Computed values

| Compound | Space group | System | Method | Remark | Result | observed |
|---|---|---|---|---|---|---|
| GeFe2O4 | Fd-3m | - | PW91 | - | density of states within about 0.4 eV of the Fermi level 0.462 states/eV per atom; spin polarisation near the Fermi level -99.11 %; largest spin moment on one atom 3.604 μB | ordered moment = 3 μB (for Fe, give or take 0.1, in a non-coplanar order with six propagation vectors, by neutron diffraction, on a single crystal) |
| orthorhombic Ni3Lu2Si5 | Ibam, No. 72 | +2% [010] uniaxial strain | r2SCAN | - | density of states within about 0.4 eV of the Fermi level 0.257 states/eV per atom | - |
| trigonal MoSnSe4 | P-3m1, No. 164 | - | PBE+D3(BJ) | - | density of states within about 0.4 eV of the Fermi level 0.279 states/eV per atom | - |
| monoclinic ordered NbWS0.5Se3.5 | Pm, No. 6 | - | LDA | - | density of states within about 0.4 eV of the Fermi level 0.451 states/eV per atom | - |
| TiRuSi | Pnma | - | PBEsol | - | density of states within about 0.4 eV of the Fermi level 0.615 states/eV per atom | - |
| orthorhombic ReMoW2S8 | Pmm2, No. 25 | +1.5% [100] uniaxial strain | r2SCAN | - | density of states within about 0.4 eV of the Fermi level 0.229 states/eV per atom | - |
| AuSbAsI | P3m1 | at 2 GPa | LDA | - | density of states within about 0.4 eV of the Fermi level 0.463 states/eV per atom | - |
| orthorhombic MoTiP | Pmn21, No. 31 | +2.4% (001) biaxial strain, out-of-plane dimension fixed | optB86b-vdW | - | density of states within about 0.4 eV of the Fermi level 0.610 states/eV per atom | - |
| orthorhombic Pt2MoSi3 | Pmc21, No. 26 | +1% [100] uniaxial strain | LAK | - | density of states within about 0.4 eV of the Fermi level 0.193 states/eV per atom | - |
| trigonal WTaN2 | P3m1, No. 156 | - | r2SCAN | - | density of states within about 0.4 eV of the Fermi level 0.361 states/eV per atom | - |
| hexagonal Mn2Ba2Sb2O | P63/mmc, No. 194 | +2% (0001) biaxial strain, out-of-plane dimension fixed | AM05 | - | density of states within about 0.4 eV of the Fermi level 0.440 states/eV per atom; spin polarisation near the Fermi level -50.17 %; largest spin moment on one atom 4.244 μB | - |
| hexagonal Cu3O2Se | P-6m2, No. 187 | - | PBEsol | doubtful | density of states within about 0.4 eV of the Fermi level 0.517 states/eV per atom | - |
| Mn3Co6Al2Sb | P-3m1 | - | PBEsol | - | density of states within about 0.4 eV of the Fermi level 0.491 states/eV per atom; largest spin moment on one atom 3.025 μB | - |
| hexagonal AlCr4N3 | P63/mmc, No. 194 | using the Ti4AlN3 cell parameters | PBEsol | - | density of states within about 0.4 eV of the Fermi level 0.807 states/eV per atom; spin polarisation near the Fermi level 45.52 %; largest spin moment on one atom 2.371 μB | - |
| monoclinic ordered Ta0.25Nb0.75WMo | Cm, No. 8 | +3% [100] uniaxial strain | PBE+rVV10L | doubtful: the k-mesh, or the interpolation on it, may be too coarse | density of states within about 0.4 eV of the Fermi level 0.578 states/eV per atom | - |
| cubic chromium disulfide | Fd-3m, No. 227 | ferromagnetic | PBE | - | density of states within about 0.4 eV of the Fermi level 0.659 states/eV per atom; spin polarisation near the Fermi level 79.86 %; largest spin moment on one atom 2.147 μB | - |